With DFT (r2SCAN), we obtain for PdNi7Ge4Si4 [Pm] (+1.5% (001) biaxial strain) a mean density of states in a window of roughly ±0.4 eV centred on EF of 0.310 states/eV per atom, a strain energy of 3.725 meV/atom and an avg. in-plane stress (+ = tension) of 2.876 GPa.

Calculations on Ta2SiS2 [R-3m] with r²SCAN+rVV10 yield a mean density of states in a window of roughly ±0.2 eV centred on EF of 0.314 states/eV per atom.

Calculations on an ultrathin sheet of ordered W0.5Mo0.5Se2 with HSE03 yield an electron affinity (EA) of 3.6 eV.

With DFT (PBE), we obtain for Na2OsO4 [P-62m] (-2.4% (0001) biaxial strain) a strain energy of 6.133 meV/atom and an avg. in-plane stress (+ = tension) of -3.091 GPa.

With GLLB-SC, we obtain for CABB double perovskite (under uniaxial strain of -1.5% in the [111] direction) a directionally averaged hole effective mass (harmonic mean) of 0.395 m0.

With DFT (PBE), we obtain for CoPt [Pm-3m] a mean density of states in a window of roughly ±0.2 eV centred on EF of 1.664 states/eV per atom, a mean magnitude of the group velocity on the Fermi surface of 2.473 10⁵ m/s, a spin polarization near the Fermi level of -86.54 % and a maximum site-projected spin moment of 1.973 μB. Experiment gives CoPt (P4/mmm) an ordered moment of 1.7 μB (powder, for Co, neutron diffraction).

With DFT (PBE), we obtain for rock-salt niobium mononitride a volume per atom of 11 A^3/atom. As measured, it has a volume of 10.47 Å³/atom (diffraction).

With GFN1-xTB (tight binding), we obtain for LiPd7 [Fm-3m] a polycrystalline longitudinal sound velocity of 3.870 km s⁻¹, an aggregate shear-wave velocity VS of 1.363 km s⁻¹ and a θD^el of 185.7 K.

With DFT (r2SCAN), we obtain for LaAgSb2 [P4/nmm] (+2.4% biaxial strain in the (100) plane, other dimensions held) (remark: doubtful) a mean density of states in a window of roughly ±0.2 eV centred on EF of 0.208 states/eV per atom.

Calculations on ordered Na0.5Li0.5FeP [P4mm] (-1% (001) biaxial strain) with DFT (PBE) yield a mean density of states in a window of roughly ±0.2 eV centred on EF of 0.459 states/eV per atom.

Calculations on Fe3Co5B4 [Amm2] (under uniaxial strain of +1% in the [010] direction) with PET-OMat-S (machine-learned potential) yield a volume per atom of 9 A^3/atom.

Calculations on Fe4Co3Pd [Cmmm] with EAM (force field) yield an arithmetic mean of the Voigt and Reuss shear moduli of 65.87 GPa, a VRH-averaged elastic modulus E of 176.7 GPa, an isotropic Poisson ratio (VRH) of 0.341, a polycrystalline longitudinal sound velocity of 5.531 km s⁻¹, an aggregate shear-wave velocity VS of 2.714 km s⁻¹ and a θD^el of 399.1 K.

With DFT (r2SCAN), we obtain for Ba3P [P63/mcm] (external pressure of 4 GPa) (remark: without LO-TO splitting) a maximum zone-center phonon frequency (no LO-TO splitting) of 272 1/cm.

With DFT (PBE), we obtain for wurtzite ZnS [P63mc] a compression modulus of 70 GPa. In experiments on it, the bulk modulus is 76 GPa (single crystal).

With DFT (PBEsol), we obtain for HfGeSi2O8 [Imm2] (external pressure of 20 GPa) an a-axis lattice constant of 6.002 Å, a length of lattice vector b of 6.212 Å, a length of lattice vector c of 5.728 Å, a crystallographic density Dx of 6.769 g/cc, a mean nearest-neighbour distance of 1.780 Å and a shortest Hf–neighbor distance in the first coordination shell of 1.964 Å.

With DFT (LDA), we obtain for B2Al3As3Sb2 [R3m] (remark: doubtful: it includes the strain energy of another functional's geometry) a formation energy of 0.0 eV atom⁻¹.

Calculations on ordered Mg0.25Cd0.75S0.25Se0.75 [R3m] (+3.6% shear deformation between [1-100] and [11-20]) with optB88-vdW yield a directionally averaged hole effective mass (harmonic mean) of 0.284 m0.

Calculations on ordered Sn0.5Ge0.5O [P4/nmm] with hybrid DFT (HSE06) yield a calculated energy gap of 1.2 eV.

Calculations on ordered Sc1.5Al0.5BN3 [Cm] with hybrid DFT (HSE06) yield a calculated direct gap Eg,dir of 3.290 eV.

Calculations on Hf2CoNi3Si4 [C222] with DFT (PBE) yield a formation energy of -0.8 eV atom⁻¹.

Calculations on Al6PAs5 [P3m1] with SevenNet-l3i5 (machine-learned potential) yield a volume per atom of 23 A^3/atom.

Calculations on ordered PbSe0.5S0.5 [P-4m2] with DFT (LDA) yield an electron band mass of 0.47 m0.

With MS2, we obtain for Ga2AlAsSb2 [Imm2] (-3% biaxial strain in (001), no Poisson relaxation) a strain energy of 24.03 meV/atom and an avg. in-plane stress (+ = tension) of -5.160 GPa.

Calculations on TlBi [Pm-3m] with PBEsol+D3 yield a mean density of states in a window of roughly ±0.2 eV centred on EF of 0.556 states/eV per atom and a mean magnitude of the group velocity on the Fermi surface of 11.50 10⁵ m/s.